Simulation summary

- cubic ordered CuBr0.75Cl0.25 (P-43m, cubic): HSEsol (remark: doubtful: it includes the strain energy of another functional's geometry) enthalpy of mixing ΔH_mix from the F-43m end members CuCl and CuBr 3.303 meV atom⁻¹
- Ni (001), film 5.2 angstroms in thickness: PBEsol mean nearest-neighbor separation 2.414 Å, film thickness measured between the outermost atomic centers 3.365 Å, min. internuclear distance 2.414 Å
- In3AlGa2Se6, free-standing 2D crystal: PBE+rVV10L (remark: doubtful) ionization potential 5.98 eV
- cubic Li3Cd (Pm-3m, cubic): PBE E_form -0.17 eV atom⁻¹
- trigonal IrCu2 (P-3m1, trigonal), neutral H_i center, 27-atom supercell under -1.5% (0001) biaxial strain ({111} of the parent cubic lattice): vdW-DF2 electronic density of states near the Fermi level (within about 0.4 eV) 0.614 states/eV per atom
- AlB2-type MgB2 (P6/mmm), (11-20) surface, 10.6 Å film: PW91 (remark: doubtful: it includes the strain energy of another functional's geometry) γ_surf 2.46 J m⁻²
- trigonal WMoSTe3 (P3m1, trigonal), Se_Te center (site 1 of 3), site fraction 1/12: rev-vdW-DF2 a-axis length 3.421 Å, lattice parameter c 13.65 Å, ⟨d⟩ from the doped site to its 3 NNs 2.541 Å, ΔV_atom/V_atom -0.974 %
- monoclinic GeSiN2O (Cm, monoclinic), neutral V_O center (next to 2 Si), pure-element reservoirs, 30-atom supercell: PBE+D3(BJ) (remark: doubtful: it includes the strain energy of another functional's geometry) ΔE_f 5.63 eV
- Mn3Si (Fm-3m), (110) surface, 7.9 Å film: r²SCAN near-E_F spin polarization -9.60 %
- tetragonal LaSiGeNbO8 (I-4m2, tetragonal): r²SCAN isotropic shear modulus μ (Hill approximation) 52.19 GPa, VRH-averaged elastic modulus E 142.3 GPa, elastic constant C11 296.9 GPa, elastic constant C12 56.69 GPa, elastic constant C13 114.0 GPa, elastic constant C33 459.0 GPa
- orthorhombic In2Te5 (Cmc21, orthorhombic): PET-OMat-S+D3(BJ) (machine-learned potential) cell volume per atom 33.6 Å^3/atom [experimental value: In2Te5 (C2/c): volume = 35.19 Å³/atom (diffraction)]
- NiAs-type PdSb (11-20), film 8.2 angstroms in thickness: revPBE (remark: doubtful) electronic density of states near the Fermi level (within about 0.2 eV) 0.440 states/eV per atom
- ordered K0.5Na0.5H, slab model of the (110) surface, ~10 Å thick ({100} of the parent cubic lattice), outermost K replaced by Tl: LAK ionization potential 3.55 eV
- hexagonal ordered Hf0.25Zr0.75 (11-20) (P-6m2, hexagonal), film 9.5 angstroms in thickness: PBEsol work function 3.22 eV
- tetragonal Cd2ZnTe3 (100) (I-4m2, tetragonal), film 4.6 angstroms in thickness: PET-MAD-S 1.6+D3(BJ) (machine-learned potential) γ_surf 0.35 J m⁻²
- orthorhombic Hf2ZrTiN4Br4 (Fmm2, orthorhombic), free-standing 2D crystal, 2L: LDA (remark: doubtful) electron affinity (EA) 5.51 eV
- In5P4As (Imm2), (100) surface, 8.5 Å film: PBE γ_surf 0.55 J m⁻²
- monoclinic Sn2Ge3SiN8 (Pm, monoclinic), neutral V_N center (site 7 of 8), 28 atoms per supercell: PBE mean outward displacement of first-shell atoms from the defect site -0.106 Å, maximum displacement of a host atom from its unrelaxed position 0.159 Å
- monoclinic Si13C3 (Pm, monoclinic), neutral Si_i center, 32 atoms per supercell: r²SCAN electronic density of states near the Fermi level (within about 0.4 eV) 0.185 states/eV per atom
- hexagonal ZrSiC2 (10-10) (P63mc, hexagonal), film 8.5 angstroms in thickness: PBEsol ionization potential 3.17 eV
- hexagonal Zr3O (P6322, hexagonal): PBE electronic density of states near the Fermi level (within about 0.4 eV) 0.703 states/eV per atom
- orthorhombic ordered Si0.5Ge0.3Sn0.2 (Imm2, orthorhombic): PBEsol E_form 0.09 eV atom⁻¹
- monoclinic HfVSe4 (C2/m, monoclinic): PBE+D3(BJ) cell volume per atom 21.6 Å^3/atom
- trigonal InAlBAs3 (P3m1, trigonal): MACE-MPA-0 (machine-learned potential) lowest ω_opt(Γ) (< 0 if imaginary) 46.86 1/cm